With BEEF-vdW, we obtain for ordered Mg0.75Cd0.25B2 (P6/mmm) a formation energy of 0.05 eV/atom.
With HSE06, we obtain for Ca2LaRuSr (P4/mmm) a volume of 36.5 Å³/atom.
Calculations on Mg5Se4Te (R3m) with PBEsol yield a theoretical band gap of 1.44 eV.
Calculations on AsBi3Se2Te4 (Cm) with optPBE-vdW yield a theoretical band gap of 0.29 eV.
With r2SCAN+D3(BJ), we obtain for HfSe (P4/nmm) a lattice constant a of 3.548 Å, a lattice constant c of 6.206 Å, a density of 10.95 g/cm³, a mean distance to the nearest neighbour of 2.709 Å and a mean distance from Se to its 5 nearest neighbours of 2.758 Å.
With r²SCAN, we obtain for Li2Tl2SSe3 (C2) a hole mass (harmonic mean over directions) of 0.424 m_e and a highest zone-centre vibration of the computed cell of 365.2 cm⁻¹.
With HSE03, we obtain for As3BGa2 (P3m1) a theoretical smallest direct gap of 0.589 eV.
Calculations on AlCoCu (I4mm) with MACE-MPA-0 (machine-learned potential) yield a shear modulus (Hill average) of 64.15 GPa, a Young's modulus (Hill average) of 168.6 GPa, a Poisson's ratio (Hill average) of 0.314, a longitudinal speed of sound in a polycrystal of 5.812 km/s, a transverse speed of sound in a polycrystal of 3.027 km/s and an elastic Debye temperature of 442.8 K.
Calculations on chalcostibite copper antimony disulfide (Pnma) (uniaxial strain ∥ [001]: +0.5%) with r²SCAN yield a lattice constant a of 6.079 Å, a lattice constant b of 3.786 Å, a lattice constant c of 14.63 Å, a density of 4.919 g/cm³, a mean distance to the nearest neighbour of 2.327 Å and a shortest distance from Sb to its first shell of neighbours of 2.437 Å. Experiment gives CuSbS2 (Pnma) a = 6.018, b = 3.796, c = 14.495 Å (diffraction, on the paper's own axes). Experiment gives unstrained CuSbS2 (chalcostibite, Pnma) a density of 5.01 g/cm³ (calculated from X-ray cell).
Calculations on YPdAu4 (F-43m) with PBEsol yield a bulk modulus of 148 GPa.
With r²SCAN, we obtain for NaRhS2 (P-3m1) (+2% uniaxial strain along [11-20]) a static dielectric constant of 12.1.
Calculations on Al2VZn (I-4m2) with PBEsol yield a formation energy of -0.18 eV/atom.
Calculations on AlCdCuS3 (Cm) with r²SCAN yield a lowest optical phonon at the zone centre (negative if imaginary) of 59.78 cm⁻¹.
With HSE12s, we obtain for CdS3Te2Zn4 (R3m) (pressurized to 4 GPa) a theoretical band gap of 1.40 eV.
With HSE06, we obtain for BaGaPtSr (R3m) a density of states within about 0.2 eV of the Fermi level of 0.809 states/eV per atom and a mean Fermi velocity of 3.435 10⁵ m/s.
With optB88-vdW, we obtain for IrNbSi (F-43m) a mean electron effective mass of 0.20 m_e.
Calculations on Cl6MoNa (R-3) with OFR2 yield a density of states within about 0.2 eV of the Fermi level of 0.640 states/eV per atom, a spin polarisation near the Fermi level of 99.99 % and a largest spin moment on one atom of 0.894 μB.
Calculations on BaCCdF2O3 (P63/m) with HSE03 yield a theoretical band gap of 5.22 eV.
With r²SCAN, we obtain for L12 TiPd3 (Pm-3m) (+0.75% biaxial strain in the (111) plane) a volume of 14.9 Å³/atom. Experiment gives unstrained TiPd3 (Pm-3m) a volume of 13.94 Å³/atom (diffraction).
Calculations on Cr6N2PdPt (Fm-3m) (+2.25% shear deformation between [001] and [110]) with r²SCAN (remark: doubtful: the cells may be in different spin or electronic states, so their differences needn't come from the stated change; without LO-TO splitting) yield a highest zone-center phonon frequency of 706 cm-1.
With WC, we obtain for CaLa2Mg (Pmm2) a theoretical band gap of 0.00 eV.
With HSE06+D3(BJ), we obtain for AgCN (P6mm) a mean electron effective mass of 0.35 m_e.
With PBEsol, we obtain for MgScZr2 (I-4m2) a bulk modulus of 74 GPa.
Calculations on C16 NiZr2 with r²SCAN yield a density of states within about 0.4 eV of the Fermi level of 1.065 states/eV per atom.